Computed values

Within PBEsol, ordered Cd0.2Hg0.4Zn0.4Te in Imm2 is found to have a compression modulus of 45 GPa.

Within SevenNet-l3i5 (machine-learned potential), Sc3GaO in Pmmm is found to have a heat of formation of -1.47 eV atom⁻¹.

Within MACE-MPA-0 (machine-learned potential), In3GaGe4O14 in R-3m (remark: doubtful: the cell and its end members may not have kept one structure) is found to have a mixing energy relative to In2Ge2O7 and Ga2Ge2O7 in the Fd-3m structure of -4.633 meV per atom.

ordered Li0.5Na0.5AlS2 in I-4 was studied in PBEsol, where its static relative permittivity equals 7.2.

BaHSBr in P6_3mc (at the lattice parameters of BaHSI) was studied in r²SCAN (remark: without LO-TO splitting), where its ω_max(Γ) equals 2693 cm⁻¹.

Ti6Nb4CoPd in I4/mmm was studied in vdW-DF3-opt2, where its density of electronic states g(E) within roughly 0.4 eV on either side of the Fermi level equals 1.280 states/eV per atom.

Co3Ag2Ru3 in P3m1 (at the lattice parameters of Co3Ag2Cu3) was studied in r²SCAN, where its calculated band gap E_g equals 0.00 eV.

Within LDA (VWN), ZnIn2SnO6 in R3 is found to have an electron effective mass m* of 0.17 m_0.

ZrIr2SSe5 in Cm was studied in r²SCAN+rVV10, where its crystal density equals 7.769 g/cm3, its mean distance to the closest neighbouring atom equals 2.479 Å, its lattice constant a equals 13.77 Å, its b-axis length equals 3.636 Å, its lattice constant c equals 8.158 Å and its β (conventional cell) equals 109.1 degrees.

Within HSE06+D3, RuO4 in C2/c (at 6 GPa) is found to have a calculated minimum direct band gap of 3.622 eV.

Within vdW-DF2, Hf5Si in R32 is found to have a volume of 21.7 A^3/atom.

LaNi4Zn in Cmmm (on the lattice of LaPd4Zn) was studied in HSE06, where its minimum optical phonon frequency ω_min at the Γ point (imaginary modes negative) equals 24.66 cm⁻¹.

Within HSE06, Rb2CdO2 in Ibam is found to have a calculated band gap E_g of 2.61 eV.

Within PET-OMat-S+D3(BJ) (machine-learned potential), LaVO4 in I41/a is found to have a volume of 13.5 A^3/atom. Experimentally, LaVO4 (P21/c) has a volume of 13.91 Å³/atom (diffraction).

Within optPBE-vdW, ordered Hf0.75Ti0.25Sn2 in P422 (remark: doubtful: the cell and its end members may not have kept one structure) is found to have a mixing energy relative to HfSn2 and TiSn2 in the I4/mcm structure of 3.307 meV per atom.

Within BEEF-vdW, NiAl3 in Pmmm (remark: doubtful) is found to have a Fermi-surface average of v_F of 7.041 10⁵ m/s.

Within evGW0@PBEsol, CsLaTeSe in R3m is found to have a calculated band gap E_g of 2.81 eV.

Within SevenNet-l3i5 (machine-learned potential), Sr2ZnS2F2 in P-4m2 is found to have a shear modulus (VRH average) of 31.19 GPa, an aggregate Young's modulus Y (VRH) of 79.83 GPa, a C11 of 120.5 GPa, a C12 of 26.30 GPa, a C13 of 41.65 GPa and a C33 of 86.11 GPa.

Within r²SCAN, Pt2CuIn in Pmmm is found to have a bulk resistivity at room temperature of 4.0 μΩ cm.

Within LDA, ScInW2N6 in Pm (-3% biaxial strain in the (100) plane) is found to have an elastic strain energy of 16.97 meV per atom and a mean biaxial stress (tension positive) of -6.335 GPa.

Within MACE-MPA-0 (machine-learned potential), Rh2As in Fm-3m is found to have a heat of formation of -0.48 eV atom⁻¹.

Within AM05, ZrIrZnIn in F-43m (+2% [110] uniaxial strain, lateral dimensions fixed) is found to have a density of electronic states g(E) within roughly 0.2 eV on either side of the Fermi level of 0.239 states/eV per atom and a Fermi-surface average of v_F of 2.702 10⁵ m/s.

Within HSE12s, ZrRh2Ag in P4/mmm is found to have a minimum optical phonon frequency ω_min at the Γ point (imaginary modes negative) of 113.0 cm⁻¹.

Within r²SCAN, Ti3AuZn2 in P4mm is found to have a compression modulus of 133 GPa.